Computed values

According to r2SCAN+rVV10, trigonal Mg(BH4)2 in P-3m1 has a V/N of 9 A^3/atom.
According to r2SCAN+rVV10, orthorhombic HgBrCl in Cmc21 has a V/N of 30 A^3/atom.
According to DFT (PBE), half-Heusler TmNiSb has a V/N of 21 A^3/atom. In the lab, it shows a volume of 20.26 Å³/atom (diffraction).
According to r2SCAN meta-GGA, tetragonal CaFePH in P4/nmm has a V/N of 15 A^3/atom.
At the r2SCAN meta-GGA level, KW(PO4)2 in C2/m shows a V/N of 14 A^3/atom. In the lab, KW(PO4)2 (P21/c) shows a volume of 14.34 Å³/atom (293 K, diffraction).
At the r2SCAN meta-GGA level, cubic CaCu6O8 in Pm-3 shows a V/N of 11 A^3/atom.
At the r2SCAN meta-GGA level, trigonal Pb3NbS6 in P-31c shows a V/N of 26 A^3/atom.
At the r2SCAN+rVV10 level, orthorhombic KNi2TeO6 in Ama2 shows a V/N of 14 A^3/atom.
According to DFT (PBE), hexagonal Ge2Sb2Te5 in P-3m1 has a V/N of 32 A^3/atom.
According to r2SCAN+U, bixbyite Ni2O3 has a V/N of 9 A^3/atom.
According to HSE06 hybrid DFT, rhombohedral Cs3Au3SbP in R3m has a V/N of 36 A^3/atom.
At the DFT (PBE) level, trigonal VNi3Al2 in P-3m1 shows a V/N of 12 A^3/atom.
At the r2SCAN+D4 level, ScNbSe2I5 in F222 shows a V/N of 36 A^3/atom.
At the r2SCAN+rVV10 level, monoclinic KPdI3 in P2/m shows a V/N of 41 A^3/atom.
At the r2SCAN meta-GGA level, ZrIrSi in Pnma shows a V/N of 16 A^3/atom.
At the r2SCAN meta-GGA level, orthorhombic EuCoC2 in Amm2 shows a V/N of 13 A^3/atom.
At the r2SCAN meta-GGA level, orthorhombic PdBF5 in Imm2 shows a V/N of 13 A^3/atom.
At the r2SCAN meta-GGA level, cubic MnSe in P-43n shows a V/N of 22 A^3/atom. Experimentally, MnSe (P63mc) has a volume of 24.70 Å³/atom (diffraction).
At the r2SCAN+rVV10 level, orthorhombic Sn2SbSe2I3 in Cmc21 shows a V/N of 33 A^3/atom.
According to r2SCAN meta-GGA, cubic IrS2 in Fd-3m has a V/N of 20 A^3/atom. When IrS2 (Pnma) is measured, the volume is 16.54 Å³/atom (diffraction).
According to r2SCAN meta-GGA, monoclinic ThRhH5 in P21 has a V/N of 10 A^3/atom.
According to DFT (PBE), hexagonal CaCuBi in P63mc has a V/N of 24 A^3/atom.
According to DFT (PBE), Sn2Sb4Te5 in R-3m has a V/N of 33 A^3/atom.
According to r2SCAN+rVV10, 3R-TaS2 has a V/N of 20 A^3/atom. As measured, TaS2 (Fmm2) has a volume of 35.06 Å³/atom (diffraction).